Computed values

| Crystal | Space group | Case | Functional | Remark | Result | lab value |
|---|---|---|---|---|---|---|
| hexagonal ScCo3B2 | P6/mmm, hexagonal | Mg atom occupying a Sc lattice site (Mg_Sc), substituted fraction x = 1/6 | r2SCAN meta-GGA | - | lattice constant a 4.897 Å; lattice constant c 2.896 Å; mean distance from the doped site to its 20 nearest neighbours 2.847 Å; change in volume per atom -0.180 % | - |
| CdSe | R3m | neutral Se vacancy (site 1 of 3), 24-atom cell | HSE06 hybrid DFT | - | computed widest gap near the Fermi level 1.923 eV; computed gap between filled and empty levels 1.923 eV | undoped CdSe (phase not stated): band gap 1.8 eV (300 K, direct; wurtzite or zinc blende not distinguished) |
| monoclinic NpSeO5 | P21/m, monoclinic | - | rVV10 | - | mean spacing of the layers 5.327 Å | - |
| rhombohedral Sc2SiSe | R-3m, rhombohedral | - | DFT-LDA | - | computed band gap 0.00 eV | - |
| tetragonal CuIn2AsS2 (1 0 0) surface | I-4m2, tetragonal | 10.2 Å thick layer | HSE06 hybrid DFT | - | computed band gap 0.23 eV | - |
| GaAl4P2As3 | R3m | neutral P-on-As antisite (site 2 of 3), 70-atom cell, from the pure elements | HSE06 hybrid DFT | doubtful: it includes the strain energy of another functional's geometry | formation energy -0.23 eV | - |
| Sr5Si4 | C2/m | - | DFT (PBEsol) | - | formation energy -0.45 eV/atom | - |
| cubic Ni2CuSb | Fm-3m, cubic | neutral Cu-on-Ni antisite defect (Cu_Ni), 32-site supercell | r2SCAN+rVV10 | - | density of states within about 0.4 eV of the Fermi level 0.454 states/eV per atom | - |
| Mg4Rh2PtAu | R-3m | neutral Rh vacancy, 32-atom cell, from the pure elements | PET-OMat-S (machine-learned potential) | - | formation energy 0.83 eV | - |
| cubic Mg2ZrO4 | Fd-3m, cubic | neutral Mg-on-Zr antisite defect (Mg_Zr), 28-atom simulation cell, with respect to the elemental phases | HSE06 hybrid DFT | doubtful: it includes the strain energy of another functional's geometry | formation energy 8.44 eV | - |
| Ba4ZnO | Cmcm | (100) surface, 10.2 Å film | MS-PBEl | - | work function 2.11 eV | - |
| L12 Ni3Sn | - | Ta atom occupying a Sn lattice site (Ta_Sn), substituted fraction x = 1/8 | r2SCAN meta-GGA | - | density of states within about 0.4 eV of the Fermi level 0.595 states/eV per atom | - |
| YScIrZn | F-43m | (110) surface, 9.5 Å film | r2SCAN meta-GGA | - | density of states within about 0.2 eV of the Fermi level 0.769 states/eV per atom | - |
| orthorhombic Ta4GaTe2Se2S4 | Imm2, orthorhombic | - | DFT (PBEsol) | - | volume 22.3 Å³/atom | - |
| triclinic W2MoN3 | P1, triclinic | neutral missing W atom (V_W) (site 3 of 3), 36-atom simulation cell, with respect to the elemental phases | MS-B86bl | doubtful: it includes the strain energy of another functional's geometry | formation energy -2.32 eV | - |
| orthorhombic CsNaPtAs2 (1 0 0) surface | Cmcm, orthorhombic | 13.6 Å thick layer | HISS | - | computed smallest direct gap 1.465 eV | - |
| tetragonal HfTiNiSi2 (1 0 0) surface | I-4m2, tetragonal | 5.7 Å thick layer | r2SCAN meta-GGA | - | mean distance to the nearest neighbour 2.450 Å; distance between the film's outermost nuclei 4.529 Å; shortest distance between two atoms 2.299 Å | - |
| Ca2Pd3Al4Ge | P-4m2 | Si substituting for Al (site 3 of 3), 25% Si | r2SCAN meta-GGA | - | density of states within about 0.4 eV of the Fermi level 0.419 states/eV per atom | - |
| tetragonal TaNb2CrN2 | P4/nmm, tetragonal | Mn atom occupying a Cr lattice site (Mn_Cr), substituted fraction x = 1/8 | HSE06 hybrid DFT | - | substitution energy 0.98 eV | - |
| Bi3Se3O | P63/m | (0001) surface, 9.0 Å film | r2SCAN+rVV10 | - | work function 4.14 eV | - |
| tetragonal RbSrCl2Br (1 0 0) surface | P4/mbm, tetragonal | 7.6 Å thick layer | sX-LDA | - | computed smallest direct gap 5.355 eV | - |
| SrTe | P63/mmc | (10-10) surface, 11.9 Å film | HISS+SOC | - | computed band gap 2.69 eV | bulk SrTe (Fm-3m): smallest direct gap 3.6 eV (optical spectroscopy) |
| orthorhombic ZrNiSi2 (0 0 1) surface | Cmcm, orthorhombic | 5.7 Å thick layer | BEEF-vdW | doubtful: it includes the strain energy of another functional's geometry | surface energy 1.61 J/m2 | - |
| hexagonal Sc3PdAl3Si2 (10-10) surface | P-62m, hexagonal | 5.7 Å thick layer | HSE06 hybrid DFT | doubtful: it includes the strain energy of another functional's geometry | surface energy 1.50 J/m2 | - |